We ran optB88-vdW on the (100) facet of Sc4AlN5 (C2/m, No. 12) (18.0 Å thin film) and found that its work function φ is 2.98 eV.
We ran DFT (PBE) on the (100) surface of Ba4Sr (I4/m) (16.2 Å film) and found that its work function φ is 2.34 eV.
When the (11-20) surface of CuZn (R-3m) (6.5 Å film) is calculated with DFT-LDA, the work function φ is 4.66 eV.
When a (111) surface slab of Cr (t ≈ 11 Å, outermost Cr atoms replaced with Fe) is calculated with rVV10 (remark: doubtful), the work function φ is 4.56 eV.
When a sheet of MoTe2 is calculated with DFT (r2SCAN), the work function φ is 4.68 eV.
We ran DFT (r2SCAN) on the (100) facet of tetragonal ZrAl3 (4.0 Å thin film) and found that its work function φ is 3.96 eV. Experimentally, ZrAl3 (phase not stated) has a work function of 3.31 eV (1400 K, approximate).
When the (010) facet of FePdNi (Imm2, No. 44) (7.0 Å thin film) is calculated with DFT (PBEsol), the work function φ is 4.65 eV.
When the (10-10) facet of alpha-Y (15.6 Å thin film) is calculated with DFT (r2SCAN), the work function φ is 3.38 eV. When Y (P63/mmc) is measured, the work function is 3.1 eV (photoelectric measurement).
We ran DFT (PBEsol) on a P-on-Se substitution (P_Se) in a sheet of HfSe2 (3.12% P doping) and found that its work function φ is 5.52 eV.
When the (10-10) facet of RuCu2Al6 (P-3m1, No. 164) (7.1 Å thin film) is calculated with DFT (PBE), the work function φ is 4.28 eV.
We ran LDA+SOC on the (0001) facet of hcp Ag (19.1 Å thin film) and found that its work function φ is 4.78 eV. Measurements on Ag (Fm-3m) find a work function of 4.6 eV (approximate).
We ran DFT (PBE) on a neutral missing Te atom (v_Te) (next to 2 Ti and 1 Zr) in a sheet of TiZrPTe2 (20-atom supercell) (remark: doubtful) and found that its work function φ is 4.73 eV.
When a 2D sheet of HfNbS4 (P2/m, No. 10) (2 ML) is calculated with RPBE, the work function φ is 5.39 eV.
We ran WC on the (001) facet of ZrNbP (Pnma, No. 62) (16.5 Å thin film) and found that its work function φ is 3.61 eV.
We ran PBE+D3(BJ) on a 2D sheet of HfVSe4 (P2/m, No. 10) (1 ML) and found that its work function φ is 5.35 eV.
When the (111) facet of auricupride (AuCu3) (8.6 Å thin film) is calculated with DFT (PBE), the work function φ is 4.42 eV.